Computed values

According to r2SCAN+U, rutile VO2 (P42/mnm) has a log moment slope with log volume of 0.70 and a hydrostatic bulk modulus of 209 GPa. As measured, VO2 (monoclinic M1, P21/c) has a bulk modulus of 194 GPa (single crystal, 300 K, single-crystal XRD equation of state).

At the r2SCAN+rVV10 level, MnRhBi3 (Cmmm) shows a log moment slope with log volume of 0.20 and a hydrostatic bulk modulus of 39.8 GPa.